DFT results

tr6-CaSi2, Si-site Ga (site 1 of 2), on 1 of 16 sublattice sites
functional: PBEsol
lattice constant a: 3.871 Å
lattice constant c: 29.80 Å
mean distance from the doped site to its 3 nearest neighbours: 2.396 Å
change in volume per atom: 0.746 %

MoSe2Te2W [P-6m2], W-site In, on 1 of 4 sublattice sites
functional: rev-vdW-DF2
lattice constant a: 3.401 Å
lattice constant c: 14.26 Å
mean distance from the doped site to its 6 nearest neighbours: 2.959 Å
change in volume per atom: 4.357 %

Se [P3121]
functional: PBE+D3(BJ)
lattice constant a: 4.059 Å
lattice constant c: 5.136 Å
density: 5.367 g/cm³
mean distance to the nearest neighbour: 2.445 Å
mean distance from Se to its 2 nearest neighbours: 2.445 Å
experiment: a = 4.364 Å (300 K), density 4.79 g/cm³ (hexagonal (metallic))

beta-Sn [I41/amd]
functional: PBEsol
lattice constant a: 5.807 Å
lattice constant c: 3.192 Å
density: 7.323 g/cm³
mean distance to the nearest neighbour: 3.011 Å
mean distance from Sn to its 6 nearest neighbours: 3.072 Å
experiment: a = 5.83, c = 3.182 Å (beta-Sn, tetragonal, powder, XRD), density 7.3 g/cm³ (white tin, 293 K)

Ni3O8Zn2 [P63mc], O-site F (next to 3 Ni), on 1 of 16 sublattice sites
functional: r2SCAN
lattice constant a: 5.709 Å
lattice constant c: 9.035 Å
mean distance from the doped site to its 3 nearest neighbours: 1.987 Å
change in volume per atom: 0.804 %

BiSbSTe2 [R3m], Se substituting for S, 1 in 7
functional: PBE+D3(BJ)
lattice constant a: 4.201 Å
lattice constant c: 29.19 Å
mean distance from the doped site to its 6 nearest neighbours: 3.005 Å
change in volume per atom: 0.536 %

ordered Ge0.5Si2.5N4 [Pm], N-site C (site 6 of 8), on 1 of 24 sublattice sites
functional: r2SCAN
lattice constant a: 7.684 Å
lattice constant b: 2.946 Å
lattice constant c: 7.683 Å
mean distance from the doped site to its 3 nearest neighbours: 1.824 Å
change in volume per atom: 0.891 %

ordered Ga0.6Al0.4P [Cm], P-site Ge (site 4 of 5), on 1 of 15 sublattice sites
functional: PBE
lattice constant a: 6.768 Å
lattice constant b: 3.910 Å
lattice constant c: 16.10 Å
mean distance from the doped site to its 4 nearest neighbours: 2.445 Å
change in volume per atom: 1.093 %

HfS3 [P21/m], Hf-site vanadium, +1.5% (001) epitaxial strain, dopant fraction 1/8
functional: PBE+D3(BJ)
lattice constant a: 5.121 Å
lattice constant b: 3.626 Å
lattice constant c: 8.757 Å
mean distance from the doped site to its 8 nearest neighbours: 2.514 Å
change in volume per atom: -0.548 %

ordered In0.5Al0.5N [Cm], Al-site Si (site 2 of 3), doped with 11.1% silicon
functional: r2SCAN
lattice constant a: 12.16 Å
lattice constant b: 3.291 Å
lattice constant c: 7.963 Å
mean distance from the doped site to its 4 nearest neighbours: 1.798 Å
change in volume per atom: -0.174 %

BiBr6Sb [R3], Bi-site Pb, on 1 of 4 sublattice sites
functional: PBE+D3(BJ)
lattice constant a: 7.086 Å
lattice constant c: 18.99 Å
mean distance from the doped site to its 6 nearest neighbours: 3.024 Å
change in volume per atom: -0.134 %

Mo2Se3Te5W2 [P3m1], Te-site As (site 4 of 5), doped with 6.67% arsenic
functional: rev-vdW-DF2
lattice constant a: 3.441 Å
lattice constant c: 27.07 Å
mean distance from the doped site to its 3 nearest neighbours: 2.552 Å
change in volume per atom: -1.468 %

AlAs [Cmc21]
functional: PBEsol
lattice constant a: 4.012 Å
lattice constant b: 6.938 Å
lattice constant c: 6.587 Å
density: 3.692 g/cm³
mean distance to the nearest neighbour: 2.457 Å
mean distance from As to its 4 nearest neighbours: 2.460 Å
experiment: AlAs (F-43m): density 3.7 g/cm³

NbWMo [P3m1], Zr substituting for Nb, 1 in 9
functional: r2SCAN
lattice constant a: 4.530 Å
lattice constant c: 2.784 Å
mean distance from the doped site to its 8 nearest neighbours: 2.813 Å
change in volume per atom: 0.620 %

K2NbO6Ta [Fm-3m]
functional: PBEsol
lattice constant a: 7.976 Å

Li2NO2P [Cmc21], N-site C, doped with 25% carbon
functional: r2SCAN
lattice constant a: 8.983 Å
lattice constant b: 5.417 Å
lattice constant c: 4.797 Å
mean distance from the doped site to its 2 nearest neighbours: 1.728 Å
change in volume per atom: 2.300 %

YScGa4N6 [Cm], Zn substituting for Ga (site 2 of 2), 12.5% Zn
functional: PBEsol
lattice constant a: 5.802 Å
lattice constant b: 10.11 Å
lattice constant c: 5.202 Å
mean distance from the doped site to its 4 nearest neighbours: 1.995 Å
change in volume per atom: 0.334 %

ordered Si0.5Ge0.5 [Cm], Ge-site As (site 3 of 5), doped with 20% arsenic
functional: PBEsol
remark: doubtful
lattice constant a: 20.34 Å

Ge2N4Si [Cc], Ge-site In (site 1 of 2), on 1 of 8 sublattice sites
functional: PBEsol
lattice constant a: 6.779 Å
lattice constant b: 9.574 Å
lattice constant c: 5.848 Å
mean distance from the doped site to its 4 nearest neighbours: 2.059 Å
change in volume per atom: 3.401 %

Ge7Si5Sn2 [Imm2]
functional: PBEsol
lattice constant a: 4.036 Å
lattice constant b: 28.24 Å
lattice constant c: 5.702 Å

ordered InP0.5Sb0.5 [R3m], In-site Cd (next to 1 P and 3 Sb), doped with 12.5% cadmium
functional: PBE
lattice constant a: 4.389 Å
lattice constant c: 22.26 Å
mean distance from the doped site to its 4 nearest neighbours: 2.721 Å
change in volume per atom: -1.160 %

Sn4S3Se5 [Pm]
functional: r2SCAN+D3(BJ)
lattice constant a: 6.148 Å
lattice constant b: 3.768 Å
lattice constant c: 13.02 Å

15R-CSi, Si-site P (site 4 of 5), on 1 of 20 sublattice sites
functional: PBE
lattice constant a: 3.091 Å
lattice constant c: 37.82 Å
mean distance from the doped site to its 4 nearest neighbours: 1.840 Å
change in volume per atom: -0.532 %

AgPS3 [C2/m]
functional: PBE
lattice constant a: 10.96 Å
lattice constant b: 7.300 Å
lattice constant c: 7.754 Å
density: 3.081 g/cm³
mean distance to the nearest neighbour: 2.162 Å
β of the conventional cell: 125.2 °
experiment: a = 11.21, b = 6.998 Å (X-ray diffraction, on the paper's own axes)